1. rhombohedral Ga5AlSiAs5 in R3, middle pair: PBE lattice constant a 6.977 Å, lattice constant c 40.18 Å, shortest distance between the two Si atoms 6.669 Å
2. rhombohedral Cu3TaSe3S in R3m: PBE energy of mixing from Cu3TaS4 and Cu3TaSe4 in the P-43m structure -2.274 meV/atom
3. tetragonal hafnium oxide in P42/nmc: PBEsol calculated smallest direct gap 4.573 eV [expt.: HfO2 (monoclinic, P21/c): smallest direct gap 5.61 eV (powder, 300 K, diffuse reflectance)]
4. orthorhombic In2BrI in Amm2: LDA lowest optical phonon at the zone centre (negative if imaginary) 18.63 cm⁻¹